Computed values

Cs2ZrBr3I3 (space group R3m), +3% biaxial strain in the (0001) plane by r2SCAN meta-GGA → length of lattice vector a 8.408 Å, c lattice constant 19.34 Å, ρ_calc 4.112 g/cm³, average distance from each atom to its closest neighbor 3.022 Å, shortest center-to-vertex distance in the I coordination polyhedron 2.901 Å, distance from iodine to the furthest atom in its first coordination sphere 2.901 Å
trigonal Ga₃PAs₂ (space group #156) by GGA-PBE → length of lattice vector a 4.006 Å, c lattice constant 9.812 Å, ρ_calc 4.748 g/cm³, average distance from each atom to its closest neighbor 2.433 Å
Zintl phase NaIn by GGA-PBE → length of lattice vector a 7.461 Å, ρ_calc 4.408 g/cm³, average distance from each atom to its closest neighbor 3.231 Å; vs experimental value: a = 7.312 Å (NaTl type (B32)), density 4.7 g/cm³ (B32)
Rb2MnOF4 (space group Cmcm) by PBE+U → length of lattice vector a 6.144 Å, cell length b 14.65 Å, c lattice constant 6.690 Å
rhombohedral Co₂Cu₃ (space group #166), +0.5% biaxial strain in the (0001) plane by GGA-PBE → length of lattice vector a 2.523 Å, c lattice constant 31.62 Å, ρ_calc 8.816 g/cm³, average distance from each atom to its closest neighbor 2.523 Å, shortest center-to-vertex distance in the Cu coordination polyhedron 2.523 Å, distance from copper to the furthest atom in its first coordination sphere 2.581 Å
tetragonal Zr₂AsN₂ (space group #139), at 2 GPa by r2SCAN meta-GGA → length of lattice vector a 3.655 Å, c lattice constant 12.11 Å, ρ_calc 5.861 g/cm³, average distance from each atom to its closest neighbor 2.330 Å
monoclinic Ta₂O₅ (space group #8) by r2SCAN meta-GGA → length of lattice vector a 12.67 Å, cell length b 7.003 Å, c lattice constant 7.166 Å, ρ_calc 8.156 g/cm³, average distance from each atom to its closest neighbor 1.939 Å, angle between the a and c axes of the conventional cell 121.9 deg; vs experimental value: Ta2O5 (rhombic): density 8.2 g/cm³
rhombohedral SiC₄ (space group #160) by GGA-PBE → length of lattice vector a 2.777 Å, c lattice constant 34.18 Å, ρ_calc 3.322 g/cm³, average distance from each atom to its closest neighbor 1.618 Å, shortest center-to-vertex distance in the C coordination polyhedron 1.529 Å, distance from carbon to the furthest atom in its first coordination sphere 1.854 Å
orthorhombic Nb₂WCrN₄ (space group #38), -1% biaxial strain in the (001) plane by GGA-PBEsol → length of lattice vector a 2.841 Å, cell length b 5.537 Å, c lattice constant 9.945 Å, ρ_calc 10.14 g/cm³, average distance from each atom to its closest neighbor 2.135 Å, shortest center-to-vertex distance in the N coordination polyhedron 2.121 Å
cubic NiH (space group #225) by GGA-PBEsol → length of lattice vector a 3.670 Å, ρ_calc 8.021 g/cm³, average distance from each atom to its closest neighbor 1.835 Å; vs experimental value: a = 3.732 Å (powder, 100 K, X-ray diffraction)
Ru3PtPdNi (space group Pmm2), -1% biaxial strain in the (001) plane by GGA-PBE → length of lattice vector a 2.665 Å, cell length b 3.819 Å, c lattice constant 8.108 Å, ρ_calc 13.35 g/cm³, average distance from each atom to its closest neighbor 2.581 Å, shortest center-to-vertex distance in the Pd coordination polyhedron 2.632 Å
orthorhombic ordered SrHf₀.₅Ti₀.₅O₃ (space group #38) by GGA-PBEsol → length of lattice vector a 7.920 Å, cell length b 5.695 Å, c lattice constant 5.738 Å, ρ_calc 6.385 g/cm³, average distance from each atom to its closest neighbor 2.072 Å, shortest center-to-vertex distance in the Ti coordination polyhedron 1.862 Å
monoclinic ordered PdNiSi₀.₅Ge₁.₅ (space group #6) by GGA-PBEsol → length of lattice vector a 5.501 Å, cell length b 3.475 Å, c lattice constant 5.940 Å, ρ_calc 8.427 g/cm³, average distance from each atom to its closest neighbor 2.365 Å, angle between the a and c axes of the conventional cell 90.33 deg
trigonal ordered Cd₀.₅Zn₀.₅S₀.₇₅Se₀.₂₅ (space group #156), -3% biaxial strain in the (0001) plane by GGA-PBEsol → length of lattice vector a 3.856 Å, c lattice constant 13.56 Å, ρ_calc 5.050 g/cm³, average distance from each atom to its closest neighbor 2.389 Å, shortest center-to-vertex distance in the Zn coordination polyhedron 2.303 Å, distance from zinc to the furthest atom in its first coordination sphere 2.352 Å
tetragonal Na₄MnN₂S (space group #123), at 6 GPa by r2SCAN meta-GGA → length of lattice vector a 3.658 Å, c lattice constant 8.297 Å, ρ_calc 3.096 g/cm³, average distance from each atom to its closest neighbor 2.211 Å, shortest center-to-vertex distance in the Na coordination polyhedron 2.342 Å, ΔV/V -7.939 %
murashkoite (FeP), +3% biaxial strain in the (010) plane by GGA-PBEsol → length of lattice vector a 5.256 Å, cell length b 2.929 Å, c lattice constant 5.887 Å, ρ_calc 6.364 g/cm³, average distance from each atom to its closest neighbor 2.241 Å, shortest center-to-vertex distance in the P coordination polyhedron 2.241 Å; vs experimental value: FeP (oP8, Pnma): a = 5.79 Å (on the paper's own axes); unstrained FeP (orthorhombic, Pnma): density 6.07 g/cm³